3C-silicon carbide, In_{Si}, 1 of 27 replaced; r²SCAN; maximum spin magnetic moment on a single atom 0.052 μB
Ca2Mn3O8 (C2/m); PBE; maximum spin magnetic moment on a single atom 2.925 μB [expt.: ordered moment = 2 μB (for Mn, 4 K, neutron powder diffraction)]
WMoS2Se2 (P-6m2), neutral W vacancy, 24-atom cell; TPSS; maximum spin magnetic moment on a single atom 0.000 μB
In₂Ga₅As₇ (P1), As_{Ga}⁰ (site 3 of 5), supercell of 28 atoms; PBE; maximum spin magnetic moment on a single atom 0.007 μB
MnSe₂O₆ (P2₁/c); r²SCAN; maximum spin magnetic moment on a single atom 2.819 μB
V2S2SeTe (P3m1); HSE03; maximum spin magnetic moment on a single atom 1.213 μB
MgFeF₄ (Cmmm), (100) slab, film thickness 13.3 Å; PBEsol; maximum spin magnetic moment on a single atom 3.395 μB
chromium(III) oxychloride (CrOCl), 2D form; HSEsol; maximum spin magnetic moment on a single atom 2.457 μB
ScAl₅N₆ (R3), V_{Al}⁰ (site 2 of 3), supercell of 24 atoms; r²SCAN (remark: doubtful); maximum spin magnetic moment on a single atom 0.557 μB
Ti5SiN8 (I-4), neutral N interstitial, 28-atom cell; r²SCAN; maximum spin magnetic moment on a single atom 0.236 μB
potassium molybdate (K₂MoO₄) (P1̄), Ba_{K} (site 2 of 2), 1 of 8 replaced; r²SCAN (remark: doubtful: two programs disagree under PBEsol); maximum spin magnetic moment on a single atom 0.640 μB
MnPtSe₃S, 2D form; PBE+U; maximum spin magnetic moment on a single atom 3.566 μB